When tetragonal Cs₃FH₂ in I4/mmm is calculated with r²SCAN, the strong optical absorption onset E_onset at 10 μm⁻¹ is 4.113 eV, the reflectance R at λ = 589 nm is 7.326 %, the index of refraction n for 589 nm light is 1.742, the optical extinction coefficient at a wavelength of 589 nm is 0.000, the index of refraction n for 193 nm light is 1.638 and the optical extinction coefficient at a wavelength of 193 nm is 0.410.
We ran BEEF-vdW on thortveitite-type scandium digermanate in C2/m (at 9 GPa) and found that its strong optical absorption onset E_onset at 10 μm⁻¹ is 5.006 eV, its reflectance R at λ = 589 nm is 11.10 %, its index of refraction n for 589 nm light is 1.999, its optical extinction coefficient at a wavelength of 589 nm is 0.000, its index of refraction n for 193 nm light is 2.395 and its optical extinction coefficient at a wavelength of 193 nm is 1.041. As measured, Sc2Ge2O7 (C2/m) at ambient pressure has a refractive index of 1.847.
When trigonal BaPb₂Te₃ in P3̄m1 is calculated with HSE06, the strong optical absorption onset E_onset at 10 μm⁻¹ is 2.399 eV, the reflectance R at λ = 589 nm is 37.65 %, the index of refraction n for 589 nm light is 4.174, the optical extinction coefficient at a wavelength of 589 nm is 0.085, the index of refraction n for 193 nm light is 0.912 and the optical extinction coefficient at a wavelength of 193 nm is 1.371.
We ran rev-vdW-DF2 on alpha-CO in P213 and found that its strong optical absorption onset E_onset at 10 μm⁻¹ is 5.794 eV, its reflectance R at λ = 589 nm is 3.337 %, its index of refraction n for 589 nm light is 1.447, its optical extinction coefficient at a wavelength of 589 nm is 0.000, its index of refraction n for 193 nm light is 1.593 and its optical extinction coefficient at a wavelength of 193 nm is 0.325. Experimentally, CO (P213) has a refractive index of 1.3 (film, at 632.8 nm, 20 K, laser interferometry).
We ran MGGAC on trigonal dimagnesium silicate in P3̄m1 and found that its strong optical absorption onset E_onset at 10 μm⁻¹ is 7.344 eV, its reflectance R at λ = 589 nm is 5.397 %, its index of refraction n for 589 nm light is 1.605, its optical extinction coefficient at a wavelength of 589 nm is 0.000, its index of refraction n for 193 nm light is 1.813 and its optical extinction coefficient at a wavelength of 193 nm is 0.009. As measured, Mg2SiO4 (olivine) has a refractive index of 1.651 (at 589 nm, mean index).
When rhombohedral LiNaO₆TeTi in R3 is calculated with DD-PBE0, the strong optical absorption onset E_onset at 10 μm⁻¹ is 6.176 eV, the reflectance R at λ = 589 nm is 8.646 %, the index of refraction n for 589 nm light is 1.833, the optical extinction coefficient at a wavelength of 589 nm is 0.000, the index of refraction n for 193 nm light is 2.581 and the optical extinction coefficient at a wavelength of 193 nm is 0.439.
We ran r²SCAN on trigonal As₂BaHfO₈ in P3̄m1 (on the lattice of BaHfP2O8) and found that its strong optical absorption onset E_onset at 10 μm⁻¹ is 6.179 eV, its reflectance R at λ = 589 nm is 8.314 %, its index of refraction n for 589 nm light is 1.810, its optical extinction coefficient at a wavelength of 589 nm is 0.000, its index of refraction n for 193 nm light is 2.536 and its optical extinction coefficient at a wavelength of 193 nm is 0.459.
We ran SCAN+rVV10 on trigonal Se in P3121 (+3% shear strain between [11-20] and [0001]) (remark: doubtful: it relaxed to a cell whose proportions differ from the given one's by over 8%) and found that its strong optical absorption onset E_onset at 10 μm⁻¹ is 1.618 eV, its reflectance R at λ = 589 nm is 34.76 %, its index of refraction n for 589 nm light is 3.768, its optical extinction coefficient at a wavelength of 589 nm is 0.606, its index of refraction n for 193 nm light is 1.645 and its optical extinction coefficient at a wavelength of 193 nm is 1.272. Measurements on unstrained Se (hexagonal, P3121) find a refractive index of 2.9 (at 4000 nm, in the basal plane).